First-principles data

Task: estimate the TPSS result for a sheet of NiBr2 (on the lattice of NiCl2).
Answer: net magnetization 0.67 μ_B/atom

Task: estimate the DFT (PBEsol) result for PbBiFeTiO6 (space group Imm2) (+2% biaxial strain in the (001) plane).
Answer: net magnetization 0.50 μ_B/atom

Task: estimate the vdW-DF-cx result for Co1 Fe2 Pd1 (space group #123) (-4.5% biaxial strain in the (001) plane, other dimensions held).
Answer: net magnetization 1.81 μ_B/atom

Q: What does DFT (PBE) give for F6 K1 Na1 V1 (space group #216)?
A: The net magnetization is 0.11 μ_B/atom.

Q: What does DFT (PBEsol) give for Ce1 H6 La1 (space group #166) (-3.6% biaxial strain in the (11-20) plane, other dimensions held)?
A: The net magnetization is 0.12 μ_B/atom.

Q: What does LDA (VWN) give for B2 Co3 Gd1 (space group #191)?
A: The net magnetization is 1.16 μ_B/atom.
When B2 Co3 Gd1 (P6/mmm) is measured, the net moment is 1.09 μB/atom (extrapolated to 0 K and infinite field, at 4.2 K, by magnetometry, on a polycrystal).

Task: estimate the DFT (PBEsol) result for Cu1 Mn2 Pt1 (space group #216) (remark: not the ground state).
Answer: net magnetization 1.76 μ_B/atom

Task: estimate the DFT (r2SCAN) result for LaFe3B4O12 (space group C2).
Answer: net magnetization 0.25 μ_B/atom

Task: estimate the DFT (PBEsol) result for CoRh (space group Cmcm) (remark: not the ground state).
Answer: net magnetization 1.10 μ_B/atom

Q: What does PBE+U give for Na2Co2C2O7 (space group Cc)?
A: The net magnetization is 0.00 μ_B/atom.

Q: What does revTPSS give for Ba1 Fe2 O8 P2 (space group #2)?
A: The net magnetization is 0.62 μ_B/atom.

Task: estimate the DFT (PBEsol) result for C1 Ga2 Mn6 N1 (space group #123).
Answer: net magnetization 0.73 μ_B/atom